When Ir2Pd (space group I4/mmm, tetragonal) (+1.6% biaxial strain in the (001) plane, other dimensions held) is calculated with DFT (PBEsol) (remark: without LO-TO splitting), the highest optical phonon frequency at Γ is 186 cm^-1.
We ran DFT-LDA on β-GaN (remark: without LO-TO splitting) and found that its highest optical phonon frequency at Γ is 552 cm^-1. As measured, it has a highest zone-centre phonon of 552 cm⁻¹.
When LaIrP (space group I41md, tetragonal) (-1.5% biaxial strain in the (110) plane) is calculated with DFT (PBEsol) (remark: without LO-TO splitting), the highest optical phonon frequency at Γ is 359 cm^-1.
We ran DFT (PBEsol) on LuGaO3 (space group P63/mmc) (-0.5% biaxial strain in the (0001) plane) (remark: without LO-TO splitting) and found that its highest optical phonon frequency at Γ is 698 cm^-1.